DFT results

- CsHgTlCl6 (P312): HSEsol theoretical direct gap Eg,dir 3.338 eV
- tetragonal TaPd8 (I4/mmm): PET-OMat-S (machine-learned potential) arithmetic mean of the Voigt and Reuss shear moduli 62.99 GPa, VRH Young's modulus 168.6 GPa, elastic modulus C11 280.9 GPa, elastic modulus C12 91.89 GPa, elastic modulus C13 150.5 GPa, elastic modulus C33 216.3 GPa
- orthorhombic WV2C (Cmcm), +2% axial strain in the [100] direction: AM05 N(E) within ~0.2 eV of EF 0.487 states/eV per atom
- orthorhombic Sc2S2Se (Immm), applied [001]–[100] shear of +3%: SCAN+rVV10 theoretical direct gap Eg,dir 1.902 eV
- In3BP4 (Imm2): r²SCAN theoretical density 4.340 g/cc, mean nearest-neighbour (NN) spacing 2.297 Å, cell parameter a 3.825 Å, lattice parameter b 11.95 Å, lattice parameter c 8.020 Å, mean first-shell distance at the P site 2.415 Å
- orthorhombic PbZn2O3 (Immm): GGA-PBEsol arithmetic mean of the Voigt and Reuss shear moduli 47.54 GPa, VRH Young's modulus 127.8 GPa, VRH Poisson's ratio 0.344, polycrystalline longitudinal sound velocity 4.841 km s⁻¹, transverse sound velocity vt of the polycrystalline aggregate 2.360 km s⁻¹
- monoclinic In2Ga3As5 (Cm): r²SCAN atomic volume 25.0 Å3/atom
- orthorhombic SnS (tin(II) sulfide) (Imm2): rev-vdW-DF2 atomic volume 24.6 Å3/atom [observed: SnS (Pnma): volume = 24.31 Å³/atom (diffraction)]